PBE+D3(BJ) predicts that antifluorite dimagnesium germanide has a V/N of 21.1 Å3/atom. vdW-DF-C09 predicts that rhombohedral Nb2LiNaO6 (space group R3) has a computed bandgap energy of 3.12 eV. PBE+D3(BJ) gives monoclinic Sn2Ti2S5Te3 (space group Pm) ((001) in-plane biaxial strain of +1.2%) a V/N of 24.1 Å3/atom. SevenNet-0 (machine-learned potential) predicts that wurtzite gallium mononitride (space group P63mc) ((0001) in-plane biaxial strain of +3.6%) (remark: without LO-TO splitting) has a top zone-centre optical mode of 623 cm-1. As measured, unstrained GaN (P63mc) has a highest zone-centre phonon of 692 cm⁻¹ (300 K, inelastic x-ray scattering). AM05 gives cubic digold sulfide (space group Pn-3m) (at a pressure of 3 GPa) a V/N of 23.2 Å3/atom. Experiment gives Au2S (Pn-3m) at ambient pressure a volume of 21.09 Å³/atom (diffraction). GGA-PBEsol gives chalcopyrite copper indium selenide (uniaxial strain ε = +1.6% along [110]) an a-axis lattice constant of 5.812 Å, a unit-cell edge length c of 11.49 Å, a volumetric mass density of 5.758 g/cm3, a mean distance to the closest neighbouring atom of 2.454 Å, a smallest first-neighbour distance of indium of 2.620 Å and a longest In–neighbour distance in the first coordination sphere of 2.626 Å. In experiments on unstrained CuInSe2 (chalcopyrite, I-42d), a = 5.782, c = 11.564 Å. In experiments on unstrained CuInSe2 (tetragonal, I-42d), the density is 5.78 g/cm³. rev-vdW-DF2 gives Hg7S2Se5 (space group R3m) a V/N of 29.6 Å3/atom. GGA-PBE predicts that orthorhombic tungsten diphosphide ((100) in-plane biaxial strain of -1%) has a V/N of 14.7 Å3/atom. When unstrained WP2 (Cmc21) is measured, the volume is 14.64 Å³/atom (diffraction).